KTaO3 (Pm-3m) by SevenNet-l3i5 (machine-learned potential) → volume 13 Å³/atom; vs lab value: volume 12.69 Å³/atom (298 K, diffraction)
ZnSnN2 (P2_1/c, No. 14) by LDA → volume 14 Å³/atom
VNbO4 (Cmmm) by PBEsol → volume 11 Å³/atom
TiS3 (P2_1/m, No. 11), -1.5% (001) biaxial strain by GFN1-xTB (tight binding) → volume 16 Å³/atom; vs lab value: unstrained TiS3 (P21/m): volume 18.12 Å³/atom (293 K, diffraction)